{"formula": "In2GaAlSb2As2", "sg": "Cm, monoclinic", "case": "+1.6% uniaxial strain along [001], other dimensions held", "xc": "r2SCAN", "energy relative to the unstrained cell [meV/atom]": 2.200, "uniaxial stress, positive in tension [GPa]": 1.555}
{"formula": "MnFe4Pt3Pd4", "sg": "Pmmm", "case": "+4.5% shear strain between [100] and [010]", "xc": "HSE06", "remark": "not the ground state", "theoretical band gap [eV]": 0.00}
{"formula": "orthorhombic mercury(II) oxide", "case": "-1.5% uniaxial strain along [100]", "xc": "r²SCAN+rVV10", "mean electron mass [electron masses]": 1.02}
{"formula": "Ag2F3", "sg": "R-3c, rhombohedral", "case": "started as R-3", "xc": "MGGAC", "theoretical band gap [eV]": 0.00}
{"formula": "NaCa3Ta4N8", "sg": "R-3m", "xc": "WC", "density of states within about 0.4 eV of the Fermi level [states/eV per atom]": 0.300}
{"formula": "TiZnCd2", "sg": "P4/mmm, tetragonal", "xc": "r2SCAN", "Poisson's ratio (Hill average)": 0.338}
{"formula": "Li2HgSiSSe3", "sg": "Cm, monoclinic", "xc": "PBEsol", "energy of formation [eV per atom]": -0.75}
{"formula": "Ruddlesden–Popper Li2SrNb2O7", "sg": "I4/mmm, tetragonal", "xc": "WC", "energy of formation [eV per atom]": -2.85}
{"formula": "C6H22Cl4N2Sn", "sg": "P-1, triclinic", "xc": "mBEEF", "remark": "doubtful: it includes the strain energy of another functional's geometry", "energy of formation [eV per atom]": -0.38}
{"formula": "Mn3STe2", "sg": "P3m1, trigonal", "xc": "MACE-MPA-0 (machine-learned potential)", "lowest optical phonon at the zone centre (negative if imaginary) [cm⁻¹]": 21.82}
{"formula": "C10H6Ga2F4N4", "sg": "C2/m", "xc": "HSE06+D3", "remark": "doubtful", "hole mass (harmonic mean over directions) [m_e]": 2.890}
{"formula": "V8Co", "sg": "I4/mmm, tetragonal", "xc": "PBEsol", "volume [Å³ per atom]": 12.5}
{"formula": "vanadium(V) oxide (V2O5)", "sg": "Pnma, orthorhombic", "xc": "LC-ωPBE", "theoretical smallest direct gap [eV]": 9.199, "median energy of the optical transitions [eV]": 13.37, "experimental value": "V2O5 (Pmmn): smallest direct gap = 2.3 eV (powder, diffuse reflectance)"}
{"formula": "Na2Li2HfS2O2", "sg": "C2/m, monoclinic", "xc": "MACE-MPA-0 (machine-learned potential)", "shear modulus (Hill average) [GPa]": 22.46, "Young's modulus (Hill average) [GPa]": 58.07, "Poisson's ratio (Hill average)": 0.293, "longitudinal speed of sound in a polycrystal [km/s]": 4.346, "transverse speed of sound in a polycrystal [km/s]": 2.352, "elastic Debye temperature [K]": 315.4}
{"formula": "PtAu2Fe4", "sg": "Cmmm, orthorhombic", "xc": "MACE-MPA-0 (machine-learned potential)", "lowest optical phonon at the zone centre (negative if imaginary) [cm⁻¹]": 33.47}
{"formula": "Ni3Fe", "sg": "I4/mmm", "case": "on the lattice of Ni3Sn", "xc": "PBEsol", "bulk modulus [GPa]": 93}